First-principles data

Q: What does PET-OMAD-S (machine-learned potential) give for GaBAl6N8 (Pm) (remark: doubtful: the cell and its end members may not have kept one structure)?
A: The ΔH_mix relative to GaAl3N4 (Pm) and BAl3N4 (Pm) is 18.59 meV/atom.

Task: estimate the SevenNet-0 (machine-learned potential) result for B2 MgY.
Answer: volume per atom 27.5 Å3/atom
Experimentally, it has a volume of 27.37 Å³/atom (diffraction).

Q: What does rigid-ion Morse (force field) give for Mg2SnGeO6 (R3)?
A: The bulk modulus B0 is 165 GPa.

Q: What does HSE06@PBE give for an ultrathin sheet of boron phosphide?
A: The ionization potential is 5.34 eV.